Simulation summary

We ran DFT-LDA on Mg2GePBr3 (P4/mmm) and found that its density is 4.183 g/cm³, its mean distance to the nearest neighbour is 2.671 Å, its lattice constant a is 5.402 Å, its lattice constant c is 5.332 Å and its mean distance from the Ge site to its 6 nearest neighbours is 2.689 Å.

We ran GGA-PBEsol on CdMnPI (Cm, No. 8) ((001) in-plane biaxial strain of +2%) and found that its magnetic moment is 0.00 μB/atom.

We ran SCAN on SnAs (Fm-3m, No. 225) (with the lattice vectors of SnSb) and found that its density of states within about 0.2 eV of the Fermi level is 0.410 states/eV per atom and its mean Fermi velocity is 12.66 10⁵ m/s.

When HfSTe (P63mc) is calculated with DFT-LDA, the volume is 23.9 Å³/atom.

When Heusler VFe2Sn is calculated with r2SCAN meta-GGA (remark: not the ground state; doubtful), the density of states within about 0.2 eV of the Fermi level is 0.839 states/eV per atom, the mean Fermi velocity is 2.549 10⁵ m/s, the spin polarisation near the Fermi level is -57.54 %, the shear modulus (Hill average) is 19.82 GPa, the Young's modulus (Hill average) is 56.66 GPa and the elastic constant C11 is 135.6 GPa.

We ran HSE06 hybrid DFT on MnNb2O6 (P42/mnm, No. 136) and found that its magnetic moment is 0.56 μB/atom.

When CsMnCl3 (R-3m) is calculated with DFT-LDA (remark: not the ground state), the magnetic moment is 1.00 μB/atom.

We ran revPBE on ordered W0.5Mo0.5N (P-3m1, No. 164) (+1% [0001] uniaxial strain) and found that its calculated band gap is 0.00 eV.

We ran GGA-PBEsol on MnSiN2 (Pna21, No. 33) (ferromagnetic) and found that its volume is 10.8 Å³/atom. Experiment gives MnSiN2 (Pna21) a volume of 10.83 Å³/atom (diffraction).

When ordered In0.75Ga0.25P0.75As0.25 (R3m, No. 160) (+2% biaxial strain parallel to (0001), zero out-of-plane strain) is calculated with GGA-PBEsol, the mean distance to the nearest neighbour is 2.516 Å, the shortest distance from P to its first shell of neighbours is 2.372 Å and the longest distance from P to its first shell of neighbours is 2.568 Å.

When MgHF (F-43m) is calculated with DFT-LDA (remark: without LO-TO splitting), the highest zone-center phonon is 1045 cm-1.

We ran SevenNet-0 (machine-learned potential) on FePtPdNi (Pmmm, No. 47) and found that its shear modulus (Hill average) is 57.02 GPa and its Young's modulus (Hill average) is 151.4 GPa.

When Ca2Mn2N (P4/mmm, No. 123) ((001) in-plane biaxial strain of -1%) is calculated with r²SCAN+rVV10, the magnetic moment is 0.00 μB/atom.

When cubic BaFeO3 (Pm-3m, No. 221) (ferromagnetic) is calculated with GGA-PBEsol, the formation energy is -2.00 eV/atom.

When K2NiC2O6 (Fdd2, No. 43) is calculated with r2SCAN meta-GGA, the largest spin moment on one atom is 1.670 μB.

We ran rev-vdW-DF2 on Ba2ZnOsO6 (Fm-3m) and found that its magnetic moment is 0.20 μB/atom.

We ran GGA-PBE on NaAuTe (P63/mmc) and found that its lowest optical phonon at the zone centre (negative if imaginary) is 12.14 cm⁻¹.

We ran PBE+D3(BJ) on ordered SnS0.5Se1.5 (P3m1, No. 156) and found that its formation energy is -0.41 eV/atom.

When AlBN2 (P-6m2, No. 187) (at 2 GPa) is calculated with HSE06 hybrid DFT, the calculated smallest direct gap is 3.452 eV.

When Ba3In2O6 (I4/mmm, No. 139) ((100) in-plane biaxial strain of -0.8%) is calculated with GGA-PBE, the hole mass (harmonic mean over directions) is 1.042 m_e, the energy relative to the unstrained cell is 0.725 meV/atom and the mean in-plane stress, positive in tension is -0.848 GPa.

When Pb2Hf2P3Cl3 (P-6m2, No. 187) is calculated with GGA-PBE, the formation energy is -0.60 eV/atom.

When In2GaP3 (P3m1) (+1.5% biaxial strain in the (0001) plane) is calculated with GW (G₀W₀@PBE), the calculated band gap is 1.07 eV.

We ran GGA-PBEsol on CuAl2 (I4/mmm, No. 139) and found that its elastic constant C13 is 70.03 GPa, its elastic constant C33 is 165.1 GPa, its elastic constant C44 is 6.39 GPa and its Poisson's ratio (Hill average) is 0.406. As measured, CuAl2 (I4/mcm) has a Poisson's ratio of 0.34 (4.2 K, ultrasonic pulse-echo).

When BrF3 (Cmc21, No. 36) ((001) in-plane biaxial strain of +1%) is calculated with PBE+D3(BJ), the electron effective mass is 1.52 m_e.